First-principles data

- La2Y4SnSiC2 in I4/mmm: HSE computed band gap 0.00 eV
- Sr6Al4As5P3 in P1: r²SCAN mean electron effective mass 0.69 electron masses
- Sr2Ag3In in Cm: HSEsol+SOC volume 26.1 Å³ per atom
- C15 ZrCo2 in Fd-3m, -1.6% uniaxial strain along [001]: TM density of states within about 0.2 eV of the Fermi level 1.250 states/eV per atom, energy relative to the unstrained cell 2.387 meV/atom, uniaxial stress, positive in tension -3.554 GPa
- In2Ga2As3Sb in Cmm2: optB88-vdW volume 28.6 Å³ per atom
- ScRhNiIn in F-43m: r²SCAN density of states within about 0.2 eV of the Fermi level 0.745 states/eV per atom, mean Fermi velocity 4.170 10⁵ m/s, Drude plasma energy (mean over directions) 5.337 eV, resistivity times mean free path, ρλ (mean over directions) 8.810 10⁻¹⁶ Ω m²
- YRuCu in Imma, -2% biaxial strain in the (001) plane: GGA-PBEsol volume 16.3 Å³ per atom
- YBiO2S in P3m1: MACE-MPA-0+D3(BJ) (machine-learned potential) elastic constant C44 75.56 GPa, Poisson's ratio (Hill average) 0.296, longitudinal speed of sound in a polycrystal 5.200 km/s, transverse speed of sound in a polycrystal 2.799 km/s, elastic Debye temperature 359.6 K
- LaHfPd2 in P4/mmm: LDA (remark: doubtful: it includes the strain energy of another functional's geometry) formation energy -0.67 eV per atom
- GaAl2PN2 in P3m1: PET-OMAD-S (machine-learned potential) formation energy -0.64 eV per atom
- In2SbTe in P4/mmm: OFR2 volume 28.2 Å³ per atom
- SiGe in P4_322, +2.4% uniaxial deformation along [001]: r²SCAN lattice constant a 5.513 Å, lattice constant c 5.680 Å, density 3.874 g/cm³, mean distance to the nearest neighbour 2.394 Å, shortest distance from Ge to its first shell of neighbours 2.411 Å, longest distance from Ge to its first shell of neighbours 2.448 Å
- GaP2 in Pa-3, on the lattice of SiP2: HSE computed band gap 0.00 eV
- cubic Laves phase GdNi2: GGA-PBEsol lowest optical phonon at the zone centre (negative if imaginary) 112.9 cm⁻¹
- cubic Lu2Ge2O7: PET-MAD-S 1.6 (machine-learned potential) volume 10.7 Å³ per atom [experiment: Lu2Ge2O7 (P41212): volume = 12.43 Å³/atom (diffraction)]
- Cu2SiSe3 in Imm2: r2SCAN+D3(BJ)+SOC formation energy -0.33 eV per atom
- BTaO4 in I4_1/amd: HSE06+BSE binding energy of the lowest direct exciton 0.527 eV, energy of the lowest bright exciton 4.705 eV, refractive index at 589 nm with excitons 2.269
- NiPt5Fe2 in I4/mmm, under biaxial strain of -3.6% in the (001) plane: r²SCAN lowest optical phonon at the zone centre (negative if imaginary) 57.62 cm⁻¹
- RhPtCu2Te8 in C2/m: WC volume 24.2 Å³ per atom
- LiVS3 in Cm: r2SCAN+D3(BJ)-ATM (remark: without LO-TO splitting) highest zone-center phonon frequency 557 cm⁻¹
- Mo3WO12 in Cm, at 2 GPa: GGA-PBEsol lowest optical phonon at the zone centre (negative if imaginary) -65.00 cm⁻¹
- LiTaOsSn in F-43m: GGA-PBEsol volume 15.6 Å³ per atom
- HgGeF6 in R-3: r²SCAN lowest optical phonon at the zone centre (negative if imaginary) 100.6 cm⁻¹
- orthorhombic perovskite MgTiO3 in Pnma: r²SCAN volume 9.8 Å³ per atom [experiment: MgTiO3 (R-3): volume = 10.25 Å³/atom (diffraction)]
- ZnHfN2 in I-42d, under biaxial strain of +2.4% in the (001) plane: r2SCAN+D3(BJ) (remark: without LO-TO splitting) highest zone-center phonon frequency 745 cm⁻¹
- Pd2In3 in P-3m1: GGA-PBEsol lowest optical phonon at the zone centre (negative if imaginary) 91.05 cm⁻¹
- K2ThSnS4 in P2/m: r²SCAN lowest optical phonon at the zone centre (negative if imaginary) 20.73 cm⁻¹
- Ba2ZrMnO6 in Fm-3m: GGA-PBEsol (remark: not the ground state) lowest optical phonon at the zone centre (negative if imaginary) 126.4 cm⁻¹
- NaO3 in P2_1: MACE-MPA-0 (machine-learned potential) shear modulus (Hill average) 4.29 GPa, Young's modulus (Hill average) 11.82 GPa, Poisson's ratio (Hill average) 0.379, longitudinal speed of sound in a polycrystal 3.340 km/s, transverse speed of sound in a polycrystal 1.475 km/s, elastic Debye temperature 201.2 K
- GaAl2P2As in P3m1, +2.25% biaxial strain in the (0001) plane: HSE computed band gap 2.08 eV
- NiSi2 in Fm-3m, +2% biaxial strain in the (001) plane, other dimensions held: LDA resistivity times mean free path, ρλ (in the basal plane) 11.87 10⁻¹⁶ Ω m², resistivity times mean free path, ρλ (along c) 12.67 10⁻¹⁶ Ω m², energy relative to the unstrained cell 10.68 meV/atom, mean in-plane stress, positive in tension 6.396 GPa
- Ta2W4Ru in R-3m: optB88-vdW density of states within about 0.2 eV of the Fermi level 0.644 states/eV per atom